Calculations on ordered Sn₀.₂Ge₀.₄Si₀.₄ [R3m, No. 160] with GFN1-xTB (tight binding) yield a G_VRH of 27.05 GPa, a Hill Young's modulus EH of 71.67 GPa, an elastic stiffness constant C11 of 105.5 GPa, an elastic stiffness constant C12 of 51.81 GPa, an elastic stiffness constant C13 of 43.66 GPa and an elastic stiffness constant C33 of 124.1 GPa. With MACE-MPA-0+D3(BJ) (machine-learned potential), we obtain for AlCdInO₄ [R3m, No. 160] a G_VRH of 38.97 GPa, a Hill Young's modulus EH of 107.6 GPa, an elastic stiffness constant C11 of 204.9 GPa, an elastic stiffness constant C12 of 110.8 GPa, an elastic stiffness constant C13 of 113.3 GPa and an elastic stiffness constant C33 of 289.4 GPa. Calculations on marcasite-type RuSb2 [Pnnm] with PET-MAD-S 1.6 (machine-learned potential) yield a G_VRH of 83.51 GPa, a Hill Young's modulus EH of 202.4 GPa, a ν_VRH of 0.212, a longitudinal acoustic velocity (polycrystalline average) of 5.083 km s⁻¹, a transverse elastic wave velocity in the polycrystal of 3.072 km s⁻¹ and a θD from the mean sound velocity of 363.3 K. Measurements on it find a Debye temperature of 359 K (single crystal, calorimetric, specific heat). With PET-OMAD-S+D3(BJ) (machine-learned potential), we obtain for Mg₅SSe₂Te₂ [Imm2, No. 44] a G_VRH of 11.07 GPa, a Hill Young's modulus EH of 30.72 GPa, a ν_VRH of 0.388, a longitudinal acoustic velocity (polycrystalline average) of 4.163 km s⁻¹, a transverse elastic wave velocity in the polycrystal of 1.782 km s⁻¹ and a θD from the mean sound velocity of 199.9 K. With MACE-MPA-0 (machine-learned potential), we obtain for SmGd [P6₃/mmc, No. 194] a G_VRH of 23.94 GPa, a Hill Young's modulus EH of 59.79 GPa, an elastic stiffness constant C11 of 73.82 GPa, an elastic stiffness constant C12 of 29.14 GPa, an elastic stiffness constant C13 of 18.01 GPa and an elastic stiffness constant C33 of 79.09 GPa. Calculations on rock-salt InN with GFN1-xTB (tight binding) yield a G_VRH of 73.59 GPa, a Hill Young's modulus EH of 185.1 GPa, an elastic stiffness constant C11 of 294.6 GPa, an elastic stiffness constant C12 of 43.31 GPa and an elastic stiffness constant C44 of 50.65 GPa. With SevenNet-l3i5+D3(BJ) (machine-learned potential), we obtain for InAlO₃ [R32, No. 155] a G_VRH of 87.34 GPa, a Hill Young's modulus EH of 228.3 GPa, an elastic stiffness constant C11 of 346.7 GPa, an elastic stiffness constant C12 of 172.1 GPa, an elastic stiffness constant C13 of 118.5 GPa and an elastic stiffness constant C33 of 282.6 GPa. Calculations on ScBiFe2O6 [R3] with CHGNet 0.3.0 (machine-learned potential) yield a G_VRH of 39.95 GPa, a Hill Young's modulus EH of 106.4 GPa, an elastic stiffness constant C11 of 182.0 GPa, an elastic stiffness constant C12 of 106.4 GPa, an elastic stiffness constant C13 of 67.64 GPa and an elastic stiffness constant C33 of 130.3 GPa. Calculations on MoP [I4₁md, No. 109] with LDA (remark: doubtful: differences from other cells or methods may come from unequal k-meshes, smearings or other settings) yield a G_VRH of 123.6 GPa, a Hill Young's modulus EH of 317.7 GPa, an elastic stiffness constant C11 of 417.7 GPa, an elastic stiffness constant C12 of 187.0 GPa, an elastic stiffness constant C13 of 172.7 GPa and an elastic stiffness constant C33 of 336.2 GPa. Calculations on CuAu-I ordered In₀.₅Ga₀.₅As [P4̄m2, No. 115] with MACE-MPA-0 (machine-learned potential) yield a G_VRH of 24.60 GPa, a Hill Young's modulus EH of 64.32 GPa, an elastic stiffness constant C11 of 93.86 GPa, an elastic stiffness constant C12 of 23.28 GPa, an elastic stiffness constant C13 of 47.08 GPa and an elastic stiffness constant C33 of 79.25 GPa. With SevenNet-0 (machine-learned potential), we obtain for ordered CoGe₀.₂₅Si₀.₇₅ [Pmc2₁, No. 26] a G_VRH of 62.53 GPa and a Hill Young's modulus EH of 167.7 GPa. With PET-MAD-S 1.6 (machine-learned potential), we obtain for ordered Sn₀.₁Ge₀.₇Si₀.₂ [R3m, No. 160] a G_VRH of 37.08 GPa, a Hill Young's modulus EH of 93.01 GPa, an elastic stiffness constant C11 of 116.4 GPa, an elastic stiffness constant C12 of 39.50 GPa, an elastic stiffness constant C13 of 31.75 GPa and an elastic stiffness constant C33 of 128.8 GPa.